DFT results

CrZn<sub>2</sub>As<sub>2</sub>O<sub>9</sub> [P1] / PBE+U / cell volume per atom 14.7 Å3/atom
Ge4SSe3 [P-1] / r²SCAN+rVV10 / heat of formation -0.24 eV/atom
ordered Si<sub>0.5</sub>Sn<sub>0.5</sub> [P3m1], 4 GPa / DFT-r2SCAN / calculated band gap 0.00 eV
Ni<sub>3</sub>Co<sub>2</sub>Si<sub>10</sub> [I4/mmm] / revTPSS (remark: doubtful: it includes the strain energy of another functional's geometry) / heat of formation -0.52 eV/atom
ZnO (zinc oxide) [F-43m] / DFT-PBEsol (remark: without LO-TO splitting) / highest Γ-point phonon frequency 384 1/cm; vs measured: ZnO (P63mc): highest zone-centre phonon 551.7 cm⁻¹ (single crystal, 10 K, inelastic neutron scattering)
YCr3Fe4O12 [C2/m] / PBE+U / heat of formation -2.04 eV/atom
NbO<sub>2</sub> (niobium dioxide) [P4<sub>2</sub>/mnm], using the VO<sub>2</sub> cell parameters / WC / calculated band gap 0.00 eV; vs measured: unstrained NbO2 (I41/a): band gap 0.88 eV
BiFeSrBaO<sub>6</sub> [F-43m], 4 GPa / DFT-HSE06 (remark: not the ground state) / net magnetization 0.31 μB per atom
MnPBr [Pca2<sub>1</sub>], FM / AM05 (remark: doubtful: it includes the strain energy of another functional's geometry) / heat of formation -0.09 eV/atom
Mo<sub>3</sub>NbSe<sub>2</sub>Te<sub>6</sub> [Imm2] / vdW-DF-cx (remark: doubtful: it includes the strain energy of another functional's geometry) / heat of formation -0.34 eV/atom
TaLaSr<sub>2</sub>O<sub>6</sub> [Pmm2] / DFT-PBEsol / density ρ 5.751 g cm⁻³ / mean nearest-neighbour (NN) spacing 2.091 angstrom / unit cell dimension a 3.982 angstrom / lattice constant b 7.822 angstrom / c 5.480 angstrom / average distance from the Sr site to its 6 nearest neighbors 2.641 angstrom
AlSc<sub>2</sub>YN<sub>4</sub> [P1], P1-type order, 50% pairs of dissimilar atoms / DFT-PBEsol / heat of formation -1.69 eV/atom
1T-vanadium disulfide, using the TaS<sub>2</sub> cell parameters / DFT (LDA) / mean magnitude of the group velocity on the Fermi surface 2.551 10⁵ m/s / maximum local spin moment 0.480 μB
NiMn<sub>3</sub> [Pm-3m] / PET-OMat-S (machine-learned potential) / bulk modulus 160 GPa
cubic lanthanum aluminate [Pm-3m], uniaxial [110] strain of -1.5% / PBE+D3 / electron band mass 0.53 m₀
ordered LiFeP<sub>0.5</sub>As<sub>0.5</sub> [P4mm], ↑↓↑↓ spin stacking of (001) planes / LAK / calculated band gap 0.00 eV
BiSbSeTe<sub>2</sub>, two-dimensional structure / DFT-HSE06 / calculated band gap 1.17 eV
TaSi<sub>3</sub>C<sub>2</sub>Ge<sub>2</sub> [P3m1], 12 GPa / GFN1-xTB (tight binding) / cell volume per atom 13.4 Å3/atom
ordered MoSe<sub>1.5</sub>Te<sub>0.5</sub> [P3m1] / rev-vdW-DF2 / heat of formation -0.56 eV/atom
MoTa [Cmmm] / EAM (force field) / cell volume per atom 16.6 Å3/atom
Co<sub>2</sub>PI [P-6m2], using the Mn<sub>2</sub>PI cell parameters / DFT-PBE / calculated band gap 0.00 eV
Al<sub>2</sub>BiLaO<sub>6</sub> [R32], (0001) biaxial strain, ε = -4.5% / DFT-PBE / calculated lowest direct band-gap energy E<sub>dir</sub> 3.018 eV
InGa2SbAs2 [P3m1] / MACE-MPA-0 (machine-learned potential) / lowest Γ-point phonon frequency excluding acoustic modes (imaginary reported as negative) 41.56 1/cm
monoclinic WO3 [P21/c], -1% uniaxial strain along [010] / DFT-PBEsol (remark: doubtful) / harmonic mean of the directional hole effective masses 1.850 m₀
Ga4Al3As7 [Cm], +2.4% biaxial strain in the (100) plane / DFT (LDA) / unit cell dimension a 13.05 angstrom / lattice constant b 4.086 angstrom / c 12.23 angstrom / density ρ 4.530 g cm⁻³ / mean nearest-neighbour (NN) spacing 2.446 angstrom / shortest As–X distance (X in the first shell) 2.444 angstrom
rhombohedral Sb [R-3m], +2% biaxial strain in the (0001) plane / rSCAN / calculated band gap 0.00 eV; vs measured: unstrained Sb (amorphous): band gap 0.1 eV
VN [P-62m] / DFT-PBEsol / cell volume per atom 9.1 Å3/atom; vs measured: VN (Fm-3m): volume 8.77 Å³/atom (diffraction)
CrN (chromium nitride) [I4/mmm], (001) biaxial strain, ε = +1% / SCAN / net magnetization 0.00 μB per atom
Co<sub>6</sub>WTa [P4/mmm], uniaxial [110] strain of -3.6% / DFT-PBEsol / electronic DOS in a window of about ±0.2 eV centered on the Fermi energy 0.985 states/eV per atom / maximum local spin moment 0.000 μB
WCdSr<sub>2</sub>S<sub>6</sub> [I4/m] / PET-OMat-S (machine-learned potential) / heat of formation -0.99 eV/atom
Cr<sub>2</sub>Ta [P6<sub>3</sub>/mmc], (11-20) biaxial strain, ε = +1.2% / PET-OMAD-S (machine-learned potential) / strain energy 2.125 meV/atom / average of the two in-plane principal stresses (tension taken as positive) 2.140 GPa
SiGe [P63/mmc] / MS2 / electronic DOS in a window of about ±0.2 eV centered on the Fermi energy 0.359 states/eV per atom / mean magnitude of the group velocity on the Fermi surface 11.52 10⁵ m/s